First-principles data

PBE predicts that a Li(i) (q = 0) center in YScSi2O7 [No. 5] (33-atom cell) has a net spin moment of the cell of 0.928 μB and a largest spin moment on one atom of 0.225 μB.
PBEsol gives a V(Nb) (q = 0) center in Nb2CAs MAX phase (32-atom cell) a density of states within about 0.4 eV of the Fermi level of 0.298 states/eV per atom.
HSE06+D3(BJ)-ATM predicts that a sheet of WMoSe4 [Pmmn] (2 layers) has an ionization energy of 5.39 eV.
PBE predicts that a Cd(Li) center in ilmenite-type LN [No. 148] (1 in 8) has a lattice constant a of 5.276 Å, a lattice constant c of 14.63 Å, a mean distance from the doped site to its 6 nearest neighbours of 2.314 Å and a change in volume per atom of 2.625 %.
PBEsol gives a Sb(Te) center in In2CTe [No. 160] (1 in 7) a lattice constant a of 3.924 Å, a lattice constant c of 21.79 Å, a mean distance from the doped site to its 4 nearest neighbours of 2.818 Å and a change in volume per atom of -0.688 %.
PBEsol predicts that a freestanding sheet of HfSSe has a lattice constant a of 3.655 Å, a lattice constant b of 18.95 Å and a height between the outermost atoms of 3.260 Å.
WC predicts that the (001) surface of NaTl [Fd-3m] (11.2 Å film) (remark: doubtful) has a density of states within about 0.2 eV of the Fermi level of 0.432 states/eV per atom.
HSE06 predicts that SnSiO4 [Cmmm] has a theoretical smallest direct gap of 3.976 eV.
PBEsol predicts that the (100) surface of Si5CGe4 [Imm2] (7.5 Å film) has a mean distance to the nearest neighbour of 2.186 Å, a distance between the film's outermost nuclei of 6.914 Å and a shortest distance between two atoms of 1.810 Å.
WC gives the (100) face of NiCoCaAs2 [No. 119] (4.0 Å film) (remark: doubtful) a largest spin moment on one atom of 0.001 μB.
PBEsol gives Al3In3Sb2P2As2 [No. 8] a mean distance from P to its 4 nearest neighbours of 2.467 Å and a mean distance from Sb to its 4 nearest neighbours of 2.736 Å.
optB88-vdW gives LaTh2Ir3Cd3 [Amm2] (remark: doubtful: it includes the strain energy of another functional's geometry) an energy of formation of -0.66 eV/atom.
LDA gives a H(i) (q = 0) center in GeSi7 [No. 160] (under +1% of biaxial strain in the (0001) plane ({111} on the underlying cubic axes), 32-atom cell) a theoretical gap between filled and empty levels of 0.000 eV.
r2SCAN gives the (100) face of WTiO5 [No. 31] (5.7 Å film) an ionization energy of 7.24 eV.
rSCAN predicts that the (100) face of BSbO4 [No. 82] (7.2 Å film) has a theoretical band gap of 3.30 eV.
PBE predicts that a V(Se) (q = 0) center (site 2 of 3) in Sn4S5Se3 [No. 8] (24-atom cell, from the pure elements) (remark: doubtful: it includes the strain energy of another functional's geometry) has a defect formation energy of 1.05 eV.
PBE predicts that Pt2K3CsC4 [No. 156] (remark: doubtful: the cell and its end members may not have kept one structure) has an energy of mixing from Cs2PtC2 and K2PtC2 in the P-3m1 structure of 17.19 meV/atom.
rev-vdW-DF2 predicts that a freestanding sheet of graphite (carbon) [No. 194] (1 layer) has a mean distance to the nearest neighbour of 1.425 Å, a height between the outermost atoms of 0.000 Å and a lattice constant a of 2.468 Å.
MACE-MPA-0 (machine-learned potential) predicts that the (11-20) surface of GaVC2 [R3m] (8.2 Å film) has a surface energy of 1.67 J/m2.
HSEsol gives the (010) surface of TaNbP2 [Pc] (4.7 Å film) a work function of 4.71 eV.
r2SCAN gives Al2SiO5 [Cmcm] a shear modulus (Hill average) of 128.7 GPa, a Young's modulus (Hill average) of 326.9 GPa, a Poisson's ratio (Hill average) of 0.270, a longitudinal speed of sound in a polycrystal of 10.57 km/s, a transverse speed of sound in a polycrystal of 5.932 km/s and an elastic Debye temperature of 938.1 K. As measured, Al2SiO5 (Pnma) has a Debye temperature of 809 K (single crystal, from elastic constants, mean sound speed from measured single-crystal elastic constants). As measured, Al2SiO5 (Pnnm) has a transverse speed of sound of 5.65 km/s (Voigt average of Brillouin elastic constants of Vaughan and Weidner). As measured, Al2SiO5 (andalusite, Pnnm) has a longitudinal speed of sound of 9.573 km/s (single crystal, Reuss average from single-crystal constants, Brillouin scattering). As measured, Al2SiO5 (sillimanite, Pnma) has a shear modulus of 92.86 GPa (single crystal, 298 K, Hill average from single-crystal elastic constants, Brillouin scattering), a Young's modulus of 235.9 GPa and a Poisson's ratio of 0.271 (single crystal, 298 K, Hill average from single-crystal elastic constants, Brillouin scattering).
PET-MAD-S 1.6+D3(BJ) (machine-learned potential) predicts that ZrHfI8 [No. 3] has a volume of 40.1 Å³/atom.
PBEsol predicts that VHfO4 [No. 4] has an energy of formation of -2.89 eV/atom.
PBEsol predicts that the (001) face of Bi4GaIn3 [No. 121] (9.8 Å film) has a mean distance to the nearest neighbour of 2.957 Å, a distance between the film's outermost nuclei of 8.405 Å and a shortest distance between two atoms of 2.884 Å.
PET-OMat-S (machine-learned potential) gives the (100) face of Al5Ni2 [No. 12] (8.9 Å film) a surface energy of 1.05 J/m2.
rev-vdW-DF2 gives WGeSi [No. 107] (remark: doubtful: it includes the strain energy of another functional's geometry) an energy of formation of -0.01 eV/atom.
PBEsol predicts that a W(Sc) center (site 3 of 3) in AlInSc6C2 [No. 123] (1 in 18) (remark: doubtful: the average over energy may be far from the value at the Fermi level itself, and can even change the other way) has a density of states within about 0.4 eV of the Fermi level of 0.371 states/eV per atom.
r2SCAN predicts that Co2MoHfSi2 [No. 31] has a theoretical band gap of 0.00 eV.
MACE-MPA-0 (machine-learned potential) predicts that the (110) surface of ZrTi2N3 [I4/mmm] (4.4 Å film) has a surface energy of 1.39 J/m2.
PBEsol gives a V(Mg) (q = 0) center (4-fold site) in Mg3Pb2As2O2 [No. 139] (36-atom cell, from the pure elements) a defect formation energy of 5.30 eV.
LDA gives Sn2Au [No. 225] (remark: doubtful: it includes the strain energy of another functional's geometry) an energy of formation of -0.16 eV/atom. Experiment gives Sn2Au (Pbca) a formation enthalpy of -10.14 kcal/mol (298.15 K).
PBE0 predicts that InAlSb2 [P-4m2] has a theoretical band gap of 2.04 eV.